At the N12-SX level, As2 K3 Na2 Rb1 [P3m1] (under uniaxial strain of -3% in the [112̄0] direction) shows a calculated VBM–CBM gap of 0.64 eV.

At the HSE06 level, WMo2O8 [P-3m1] (+1.5% biaxial strain in the (0001) plane) shows a calculated VBM–CBM gap of 0.00 eV.

At the HSE06 level, C3 Nb2 Ta1 [P4/nmm] shows a calculated VBM–CBM gap of 0.00 eV.

At the RS-DDH level, Cu2 Ga1 O4 Sc1 [P3̄m1] (+2.25% (0001) biaxial strain) shows a calculated VBM–CBM gap of 2.37 eV.

According to MGGAC, rutile SnO2 [P42/mnm] (-0.75% biaxial strain in the (100) plane) has a calculated VBM–CBM gap of 2.34 eV. As measured, SnO2 (P42/mnm) has a band gap of 3.5 eV (n-type electrode).

According to GW (G0W0 from r²SCAN), Bi2 In2 O3 S3 [P1] has a calculated VBM–CBM gap of 2.13 eV.

According to HSE06, Al2TeSe4 [I4/m] (-3% uniaxial strain along [110]) has a calculated VBM–CBM gap of 2.25 eV.

According to PBEsol, La2 Pd1 Si3 [C2] has a calculated VBM–CBM gap of 0.00 eV.

At the r²SCAN+D3(BJ)-ATM level, Al1 H8 In1 Na2 [Amm2] shows a calculated VBM–CBM gap of 4.92 eV.

According to LDA, NaP3 [I4/mcm] has a calculated VBM–CBM gap of 0.00 eV.

At the HSE06 level, Cs1 F6 Rb1 Te1 [P3] (-0.5% (0001) biaxial strain) shows a calculated VBM–CBM gap of 6.19 eV.

At the DSH level, H1 S2 Ta1 [R3m] shows a calculated VBM–CBM gap of 2.99 eV.

At the rSCAN level, half-Heusler yttrium platinum antimonide shows a calculated VBM–CBM gap of 0.53 eV. As measured, YPtSb (F-43m) has a band gap of 0.16 eV (high-temperature resistivity).

At the HSE06 level, Mg1 O4 Sc2 [Cmce] shows a calculated VBM–CBM gap of 5.22 eV.

According to mBJ, Ba2 Lu1 O6 V1 [Fm3̄m] has a calculated VBM–CBM gap of 2.36 eV.

At the HSE06 level, alpha-tellurium dioxide [P4₁2₁2] (-2% (110) biaxial strain) shows a calculated VBM–CBM gap of 4.04 eV. Experimentally, TeO2 (P41212) has an optical gap of 3.69 eV (from a Tauc plot for an indirect gap, at room temperature, by diffuse reflectance, on a powder).